DFT results

Ca3CdO4 (Pmmm) by DFT (PBEsol) (remark: without LO-TO splitting) -> highest zone-center phonon 454 cm-1
Pd2In3 (P-3m1), under biaxial strain of -2.4% in the (0001) plane, other dimensions fixed by HSE06 hybrid DFT (remark: doubtful: the k-mesh, or the interpolation on it, may be too coarse; without LO-TO splitting) -> highest zone-center phonon 194 cm-1
MgLaGe2 (P4/mmm) by r2SCAN meta-GGA (remark: without LO-TO splitting) -> highest zone-center phonon 212 cm-1
CdZn3S4 (R3m), at 3 gigapascals by Stillinger-Weber (force field) (remark: without LO-TO splitting) -> highest zone-center phonon 477 cm-1
BaAuZnIn (R3m) by PET-OMAD-S (machine-learned potential) (remark: without LO-TO splitting) -> highest zone-center phonon 166 cm-1
Sc3RhAl3Si2 (P-62m) by MACE-MPA-0 (machine-learned potential) (remark: without LO-TO splitting) -> highest zone-center phonon 316 cm-1
Zn5InTe (P4/mmm) by HSE06 hybrid DFT (remark: without LO-TO splitting) -> highest zone-center phonon 155 cm-1
ScGaN2 (P2/m), (100) biaxial strain, ε = -1.2% by PET-OMAD-S (machine-learned potential) (remark: without LO-TO splitting) -> highest zone-center phonon 690 cm-1
MgCd3S2Se2 (R3m) by r2SCAN meta-GGA (remark: without LO-TO splitting) -> highest zone-center phonon 320 cm-1
Ag2CO3 (P21/m) by DFT (PBEsol) (remark: without LO-TO splitting) -> highest zone-center phonon 1496 cm-1
MgPt2In (I4/mmm) by DFT-LDA (remark: without LO-TO splitting) -> highest zone-center phonon 299 cm-1
V6WPt (I4/mmm) by DFT (PBEsol) (remark: without LO-TO splitting) -> highest zone-center phonon 319 cm-1
NaCl-type SrO, ε_[001] = +0.75%, uniaxial by DFT (PBEsol) (remark: without LO-TO splitting) -> highest zone-center phonon 209 cm-1 [expt.: unstrained SrO (Fm-3m): highest zone-centre phonon 224 cm⁻¹]
ZnGa2SnN4 (Pmm2) by PET-OMat-S (machine-learned potential) (remark: without LO-TO splitting) -> highest zone-center phonon 651 cm-1
SrSbBiO6 (P312), +3% uniaxial strain along [11-20], other dimensions held by r2SCAN meta-GGA (remark: without LO-TO splitting) -> highest zone-center phonon 626 cm-1
ZrIrRhIn (I-4m2) by MACE-MPA-0 (machine-learned potential) (remark: without LO-TO splitting) -> highest zone-center phonon 196 cm-1
Ir2PtNi (I-4m2), (001) biaxial strain, ε = +0.75% by PET-OMat-S (machine-learned potential) (remark: without LO-TO splitting) -> highest zone-center phonon 217 cm-1
IrCd2 (Fm-3m) by N12 (remark: without LO-TO splitting) -> highest zone-center phonon 146 cm-1
IrCo4 (R-3m) by r2SCAN meta-GGA (remark: without LO-TO splitting) -> highest zone-center phonon 287 cm-1
In3BN2P2 (P-4m2), -1.5% biaxial strain in the (001) plane by HSE06 hybrid DFT (remark: without LO-TO splitting) -> highest zone-center phonon 675 cm-1
Y3LuO6 (P3m1) by MACE-MPA-0 (machine-learned potential) (remark: without LO-TO splitting) -> highest zone-center phonon 590 cm-1
BeTe (F-43m), +2.25% shear strain between [110] and [001] by DFT (PBEsol) (remark: without LO-TO splitting) -> highest zone-center phonon 478 cm-1 [expt.: BeTe (F-43m): highest zone-centre phonon 461 cm⁻¹ (film, Raman scattering)]
half-Heusler NbFeBi (F-43m) by r2SCAN meta-GGA (remark: without LO-TO splitting) -> highest zone-center phonon 245 cm-1
CaAuCu (Imm2) by DFT (PBEsol) (remark: without LO-TO splitting) -> highest zone-center phonon 208 cm-1